Measurements on unstrained NbS3 (P-1) find a band gap of 1.0 eV (photoconduction edge). We ran HSE06+D3 on NbS3-I (P-1) (+1.6% biaxial strain parallel to (001)) and found that its computed bandgap energy is 1.2 eV.
When monoclinic YSc2Hf3N6 (C2/m) (+3% biaxial strain parallel to (010)) is calculated with DFT (r2SCAN), the D(E) averaged from about 0.4 eV below to about 0.4 eV above E_F is 0.249 states/eV per atom, the elastic strain energy is 32.39 meV atom⁻¹ and the average of the two in-plane principal stresses (tension taken as positive) is 14.10 GPa.
When Ca2CdO3 (P-3m1) is calculated with DFT (LDA), the E_f is -2.9 eV/atom.
When orthorhombic ScNi2Pt2Au (Imm2) is calculated with hybrid DFT (HSE06), the D(E) averaged from about 0.2 eV below to about 0.2 eV above E_F is 0.415 states/eV per atom.